DFT results

Within r2SCAN meta-GGA, Cu3Nb2O8 [P-1, no. 2] (remark: not the ground state) is found to have a mean atomic volume of 11.5 Å3/atom.

Within r2SCAN meta-GGA, Cr3WB4 [Pc] is found to have a mean atomic volume of 8.8 Å3/atom.

Zr5Zn4Ga [P4/mmm, no. 123] was studied in PET-MAD-S 1.6 (machine-learned potential), where its mean atomic volume equals 18.4 Å3/atom.

Within r2SCAN meta-GGA, Nb2Au [Fmmm, no. 69] is found to have a mean atomic volume of 17.6 Å3/atom.

FeIr8 [I4/mmm, no. 139] was studied in MACE-MPA-0 (machine-learned potential), where its mean atomic volume equals 14.2 Å3/atom.

Within EAM (force field), TiPt2Cu [P4/mmm, no. 123] is found to have a mean atomic volume of 14.7 Å3/atom.

Within rev-vdW-DF2, HfZr2S6 [P-31m, no. 162] is found to have a mean atomic volume of 22.2 Å3/atom.

Within PET-OMat-S (machine-learned potential), ZnAlGaSeTe3 [P1, no. 1] is found to have a mean atomic volume of 30.0 Å3/atom.

Within GGA-PBEsol, BaIrNiCu [R3m, no. 160] is found to have a mean atomic volume of 20.4 Å3/atom.

RuP3 [P-1, no. 2] was studied in GGA-PBEsol, where its mean atomic volume equals 15.0 Å3/atom.

Within GGA-PBEsol, B-Ta2O5 [C2/c] is found to have a mean atomic volume of 12.0 Å3/atom. As measured, Ta2O5 (Pmmm) has a volume of 12.73 Å³/atom (diffraction).

Within EAM (force field), Ta6W5Co [Immm] is found to have a mean atomic volume of 16.5 Å3/atom.

Ti4CSb2 [I4/mmm, no. 139] was studied in r2SCAN meta-GGA, where its mean atomic volume equals 17.3 Å3/atom.

Within r2SCAN meta-GGA, Nb4AlC2As [P-6m2, no. 187] is found to have a mean atomic volume of 14.5 Å3/atom.

LaYAl2O6 [Imm2, no. 44] was studied in GGA-PBEsol, where its mean atomic volume equals 10.5 Å3/atom.

Within r2SCAN+D4, Ba2Ag2S2Se [C2/m, no. 12] is found to have a mean atomic volume of 28.2 Å3/atom.

AuCoO2 [R-3m, no. 166] was studied in PET-OMat-S (machine-learned potential), where its mean atomic volume equals 11.2 Å3/atom.

Within GGA-PBEsol, Ti2Cu3Al [P63/mmc, no. 194] is found to have a mean atomic volume of 13.7 Å3/atom.

SrBiO3 [R3, no. 146] was studied in MACE-MPA-0+D3(BJ) (machine-learned potential), where its mean atomic volume equals 16.6 Å3/atom. When SrBiO3 (P21/c) is measured, the volume is 15.38 Å³/atom (diffraction).

β-quartz GeO2 [P6222] was studied in DFT-LDA, where its mean atomic volume equals 15.6 Å3/atom. When GeO2 (P42/mnm) is measured, the volume is 9.23 Å³/atom (diffraction).

TiV2Si6 [C222, no. 21] was studied in GGA-PBEsol, where its mean atomic volume equals 12.9 Å3/atom.

Fe2Mo [P63/mmc, no. 194] was studied in r2SCAN meta-GGA (remark: doubtful), where its mean atomic volume equals 13.0 Å3/atom.

Ta8Se3S [I4mm, no. 107] was studied in r2SCAN+D3(BJ), where its mean atomic volume equals 18.4 Å3/atom.

Co2RuPdCu3 [Fmm2, no. 42] was studied in GGA-PBEsol, where its mean atomic volume equals 11.9 Å3/atom.

Sr2SnTiO6 [Fm-3m, no. 225] was studied in rigid-ion Morse (force field), where its mean atomic volume equals 12.7 Å3/atom.

Cd4Mg3ZnO8 [P1, no. 1] was studied in GGA-PBEsol, where its mean atomic volume equals 13.8 Å3/atom.

Within GGA-PBEsol, SrAs [Immm, no. 71] is found to have a mean atomic volume of 31.7 Å3/atom.

Within GGA-PBEsol, Cu3AgIn4Te8 [R3m] is found to have a mean atomic volume of 30.3 Å3/atom.

Ti2TaNi2Al5 [P4/mbm, no. 127] was studied in EAM (force field) (remark: doubtful: it relaxed to a cell whose proportions differ from the given one's by over 8%), where its mean atomic volume equals 16.1 Å3/atom.

Nb5VIrAu [Pmm2, no. 25] was studied in r2SCAN meta-GGA, where its mean atomic volume equals 16.8 Å3/atom.

Ti2TaMn [P4/mmm] was studied in r2SCAN meta-GGA, where its mean atomic volume equals 15.3 Å3/atom.

La2RuIr3 [P63/mmc, no. 194] was studied in PET-OMat-S (machine-learned potential), where its mean atomic volume equals 19.2 Å3/atom.